DFT results

| Compound | Symmetry | System | Theory | Remark | Result | expt. |
|---|---|---|---|---|---|---|
| Sc3InGa2N6 | P3m1, trigonal | on the lattice of Sc3InAl2N6 | GW (G0W0@HSE06) | - | computed band gap 1.7 eV | - |
| epsilon-InSe | - | at 4 GPa | MS0 | - | computed smallest direct gap 0.891 eV | InSe (P-6m2) at ambient pressure: band gap 1.31 eV (4 K, near-band-edge photoluminescence peak) |
| TiInSn | Cmcm, orthorhombic | - | DFT (PBEsol) | - | formation energy -0.2 eV per atom | - |
| L12 TaIr3 | - | at 2 GPa | r2SCAN meta-GGA | - | volume 15 Å³ per atom | TaIr3 (Pm-3m) at ambient pressure: volume 14.70 Å³/atom (diffraction) |
| IrCu3Ag2 | P-3m1, trigonal | - | r2SCAN meta-GGA | without LO-TO splitting | highest zone-center phonon 231 cm⁻¹ | - |
| B4PAsSb2 | R3m, rhombohedral | -1% uniaxial strain along [11-20] | r2SCAN meta-GGA | - | volume 15 Å³ per atom | - |
| ordered KSe0.5S0.5 | P63mc, hexagonal | +3% biaxial strain in the (0001) plane | r2SCAN meta-GGA | without LO-TO splitting | highest zone-center phonon 359 cm⁻¹ | - |
| ordered CdS0.4Se0.4Te0.2 | Imm2, orthorhombic | - | DFT (PBEsol) | doubtful | hole mass (harmonic mean over directions) 0.170 m_e | - |
| CuGa2AsSeS | C2221 | - | PET-MAD-S 1.6 (machine-learned potential) | - | transverse speed of sound in a polycrystal 2.588 km/s; elastic Debye temperature 310.6 K | - |
| ordered HgGe0.5Si0.5As2 | I-4, tetragonal | - | DFT (PBEsol) | - | elastic constant C44 40.64 GPa; Poisson's ratio (Hill average) 0.294; longitudinal speed of sound in a polycrystal 3.921 km/s; transverse speed of sound in a polycrystal 2.117 km/s; elastic Debye temperature 242.3 K | - |
| ordered In0.5Ga0.5P0.5Sb0.5 | Pmm2, orthorhombic | +1.5% uniaxial strain along [100] | HSE06 hybrid DFT | - | volume 27 Å³ per atom | - |
| YAuS2 | C2/m, monoclinic | - | r2SCAN meta-GGA | - | volume 27 Å³ per atom | - |
| ordered W0.5Mo0.5Te2 | P-6m2, hexagonal | - | r²SCAN+rVV10 | - | lattice constant a 3.544 Å; lattice constant c 14.26 Å; density 8.458 g/cm³; mean distance to the nearest neighbour 2.722 Å; mean distance from Te to its 3 nearest neighbours 2.722 Å | - |
| CsKS | R-3m | - | DFT (PBEsol) | doubtful | lattice constant c 27.10 Å | - |
| Cs4Ag2CuAuTe4 | Imm2 | - | MS-B86bl | - | formation energy -0.6 eV per atom | - |
| La3Zn2Sn2 | Immm, orthorhombic | - | MACE-MPA-0 (machine-learned potential) | - | formation energy -0.6 eV per atom | - |
| Mn3N | P6322, hexagonal | - | PBEsol+SOC | not the ground state | density of states within about 0.2 eV of the Fermi level 0.975 states/eV per atom; largest spin moment on one atom 2.573 μB; largest orbital moment on one atom, in size 0.014 μB | - |
| Mn7S3Te4 | Imm2 | - | PBEsol+DMFT | not the ground state | computed band gap 0.6 eV | - |
| Y4ZrCu | P4/mmm | - | SevenNet-l3i5 (machine-learned potential) | - | volume 27 Å³ per atom | - |
| Mg2Nb2Zr | I4/mmm | - | PBEsol+DMFT | - | largest lasting moment of a d shell in the paramagnet 0.152 μB; largest instantaneous moment of a d shell 1.795 μB; mass enhancement of the quasiparticles 1.102 | - |
| BiRhI6 | C2 | -1.5% uniaxial strain along [100] | rVV10 | - | energy relative to the unstrained cell 0.609 meV/atom; uniaxial stress, positive in tension -0.339 GPa | - |
| ordered Ta1.5Nb0.5Ni | Amm2, orthorhombic | - | r2SCAN meta-GGA | - | volume 15 Å³ per atom | - |
| ordered In0.25Al0.75As | Pmm2, orthorhombic | on the lattice of InAl3P4 | DFT (PBEsol) | without LO-TO splitting | highest zone-center phonon 416 cm⁻¹ | - |
| SbS2 | C2/m, monoclinic | -0.5% biaxial strain in the (001) plane | PET-MAD-S 1.6+D3(BJ) (machine-learned potential) | - | volume 23 Å³ per atom | - |